DFT results

Task: estimate the r2SCAN result for orthorhombic Ru2Ni3Al3Si2 (space group Amm2) (+3% biaxial strain in the (001) plane).
Answer: lattice constant a 3.010 Å, unit-cell parameter b 4.162 Å, lattice constant c 19.83 Å, D_calc 6.890 g/cm³, mean nearest-neighbour distance 2.443 Å and minimum first-shell distance around Al 2.478 Å

Task: estimate the r2SCAN+rVV10 result for rhombohedral W4Cr9 (space group R-3m) (-1.6% biaxial strain in the (0001) plane).
Answer: average volume per atom 12.5 A^3/atom

Task: estimate the r2SCAN+D3(BJ) result for triclinic C32H30O8S2 (space group P-1) (at 0.5 GPa) (remark: doubtful: the k-points may have missed a band edge, or a crossing of bands).
Answer: me* 3.96 m_0

Task: estimate the revTPSS result for tetragonal Ni5AgP (space group P4/mmm) (remark: doubtful: it includes the strain energy of another functional's geometry).
Answer: formation energy from the elements -0.09 eV per atom

Task: estimate the HSE06+BSE result for monoclinic K2Zr2O5 (space group C2/m) (remark: doubtful: the result may have an error that comes from the set-up or the analysis).
Answer: photon energy of the first optically allowed exciton resonance 4.515 eV

Q: What does PBEsol give for orthorhombic LaMoAl4 (space group Pmma) (on the lattice of LaFeAl4)?
A: The magnetization M is 0.07 Bohr magnetons per atom.

Task: estimate the r2SCAN result for rhombohedral Ca2Sc3GaB4O14 (space group R3).
Answer: D_calc 2.536 g/cm³, mean nearest-neighbour distance 1.578 Å, lattice constant a 5.009 Å, lattice constant c 49.91 Å and ⟨dNN⟩ (Sc site, 4-fold coordination) 1.989 Å

Task: estimate the HSE06+D3(BJ) result for monoclinic SnSeTe (space group P2_1/m) (remark: doubtful: it includes the strain energy of another functional's geometry).
Answer: formation energy from the elements -0.25 eV per atom

Q: What does mBEEF give for rhombohedral Sc4PtPd2Zn (space group R-3m)?
A: The average volume per atom is 18.1 A^3/atom.

Task: estimate the rVV10 result for monoclinic O (space group C2/c).
Answer: E − E(Cmcm) 120.1 meV per atom

Task: estimate the PET-OMat-S (machine-learned potential) result for BaPd5 (space group F-43m).
Answer: formation energy from the elements -0.17 eV per atom

Task: estimate the HSEsol result for trigonal SrTiV2O8 (space group P-3) (on the lattice of SrGeV2O8).
Answer: calculated energy band gap 4.23 eV

Task: estimate the PBEsol result for Cu2ZnSnSe4 (space group Pmn21).
Answer: average volume per atom 22.7 A^3/atom
In experiments on Cu2ZnSnSe4 (I-42m), the volume is 22.93 Å³/atom (diffraction).

Q: What does PBEsol give for orthorhombic In2AlBP4 (space group Amm2) (remark: doubtful: the gap is so narrow that the bands may be inverted)?
A: The harmonic average of the effective mass of holes over crystal directions is 0.133 m_0.

Task: estimate the AM05 result for orthorhombic ZrBi2Sb (space group Cmc2_1).
Answer: near-Fermi-level density of states (DOS, window half-width ≈ 0.2 eV) 0.495 states/eV per atom

Q: What does SevenNet-l3i5 (machine-learned potential) give for tetragonal ScTiCu4In2 (space group P4/mmm) (P4/mmm order with 33% unlike pairs)?
A: The relative energy taking the P4/mmm atomic ordering with 100% unlike-species pairs as zero is 133.0 meV per atom.